We ran PBEsol on In3P2As (space group Cc) and found that its lattice constant a is 7.278 Å, its lattice constant b is 12.61 Å, its lattice constant c is 7.275 Å, its density is 5.078 g/cm³, its mean distance to the nearest neighbour is 2.557 Å and its β of the conventional cell is 109.4 °.
We ran PBE+D3(BJ) on Mo2V2O11 (space group R-3m) (uniaxial strain ε = -1% along [0001]) and found that its lattice constant a is 5.436 Å, its lattice constant c is 24.59 Å, its density is 3.719 g/cm³, its mean distance to the nearest neighbour is 1.773 Å, its shortest distance from V to its first shell of neighbours is 1.805 Å and its longest distance from V to its first shell of neighbours is 1.927 Å.
We ran PBE on FeAl3Co4 (space group P4/mmm) (ε_biax = +3% in the (100) plane) and found that its net magnetic moment is 0.67 μB/atom.
We ran PBE on ZrSiC2 (space group R3m) (uniaxial strain ε = +1.6% along [0001]) and found that its hole mass (harmonic mean over directions) is 0.769 m_e, its energy relative to the unstrained cell is 3.238 meV/atom and its uniaxial stress, positive in tension is 4.836 GPa.
We ran r2SCAN on ZnCd5S6 (space group C2/m) and found that its mean distance from the S site to its first shell of neighbours is 2.684 Å.
When ZrHf3S8 (space group Amm2) is calculated with HSE06@PBE, the calculated band gap is 1.67 eV.
When Mo4SSe7 (space group P3m1) (ε_biax = -0.5% in the (0001) plane) is calculated with LDA, the mean electron effective mass is 0.56 m_e.
When CdPbSSe (space group P3m1) is calculated with PBEsol, the volume is 31.1 Å³/atom.
We ran PBE on YLuO3 (space group I4/mcm) and found that its volume is 14.1 Å³/atom.
When Cd4SiS6 (space group Cc) is calculated with SevenNet-l3i5 (machine-learned potential), the volume is 24.2 Å³/atom. In experiments on it, the volume is 22.78 Å³/atom (diffraction).
When a two-dimensional structure of ZnCl2 is calculated with LDA, the electron affinity is 3.22 eV.
We ran PBE on Fe3Ta3S8 (space group R-3m) and found that its density of states within about 0.4 eV of the Fermi level is 0.809 states/eV per atom, its spin polarisation near the Fermi level is -45.45 % and its largest spin moment on one atom is 2.549 μB.
We ran r2SCAN on ZnMgO2 (space group R3m) (+2.4% (0001) biaxial strain, out-of-plane dimension fixed) and found that its mean distance to the nearest neighbour is 1.993 Å, its shortest distance from Zn to its first shell of neighbours is 1.989 Å and its longest distance from Zn to its first shell of neighbours is 2.016 Å.
When Al2Ga2GeO8 (space group C2/m) (uniaxial strain ε = -0.5% along [010]) is calculated with r2SCAN+rVV10, the mean electron effective mass is 0.35 m_e.
We ran LDA on NaCl-type CsI and found that its volume is 52.1 Å³/atom. When CsI (Pm-3m) is measured, the volume is 47.62 Å³/atom (diffraction).
When ZnPdMg (space group Imma) is calculated with SevenNet-l3i5 (machine-learned potential) (remark: without LO-TO splitting), the highest zone-center phonon frequency is 312 cm-1.
We ran PBE on Ta4Nb2C3N3 (space group P-62m) and found that its density of states within about 0.4 eV of the Fermi level is 0.491 states/eV per atom.
We ran r2SCAN+rVV10 on PbSeO3 (space group P21/m) and found that its shear modulus (Hill average) is 22.20 GPa, its Young's modulus (Hill average) is 58.77 GPa, its Poisson's ratio (Hill average) is 0.324, its longitudinal speed of sound in a polycrystal is 3.453 km/s and its transverse speed of sound in a polycrystal is 1.763 km/s.
We ran GFN1-xTB (tight binding) on GeSi7 (space group Amm2) and found that its volume is 22.3 Å³/atom.
When C15 ZrV2 (space group Fd-3m) is calculated with r2SCAN, the density of states within about 0.2 eV of the Fermi level is 2.112 states/eV per atom.
We ran LDA on Sc2AlN3 (space group I4/mmm) (remark: doubtful: the gap is so narrow that the bands may be crossed or inverted) and found that its calculated band gap is 0.05 eV.
We ran PBE+D3 on thortveitite-type In2Si2O7 (under uniaxial strain of +2.4% in the [100] direction, other dimensions fixed) (remark: doubtful) and found that its hole mass (harmonic mean over directions) is 2.536 m_e.
When TiSiO4 (space group P63mc) is calculated with PBEsol, the mean electron effective mass is 2.76 m_e.
We ran LDA on CdI2-type HfS2 (ε_biax = -0.5% in the (0001) plane) and found that its lowest optical phonon at the zone centre (negative if imaginary) is 154.2 cm⁻¹.